Crystal; Space group; Method; Volume [Å³/atom]; expt.
CsTaTe3; P63/mmc; r2SCAN+rVV10; 36; -
CaCoF5; C2/c; r2SCAN+U; 14; -
Cd3Te2S; P3m1; r2SCAN+rVV10; 31; -
Ni13Ga9; C2/m; DFT (r2SCAN); 12; volume 12.32 Å³/atom (diffraction)
ScRhSe; F-43m; DFT (r2SCAN); 18; -
CaNiH3; Pm-3m; DFT (r2SCAN); 9; volume 8.96 Å³/atom (diffraction)
Zr4Ir; I4/m; BEEF-vdW; 21; -
KCu2TaS4; Ama2; r2SCANh; 24; -
MnFe2Co3; P4/mmm; DFT (PBEsol); 11; -
Ta3GaSi; Cmmm; DFT (r2SCAN); 16; -
zincblende beryllium polonide; F-43m; DFT (r2SCAN); 25; -
ordered Sr0.25Ca0.75O; R-3m; DFT (r2SCAN); 15; -
pyroxene-type BiGaO3; -; r2SCAN+rVV10; 14; -
Co4Ga3Ge; Im-3m; DFT (r2SCAN); 12; -
YCo6Ga6; Immm; DFT (r2SCAN); 14; -
NiBi3; Pnma; r2SCAN+rVV10; 26; -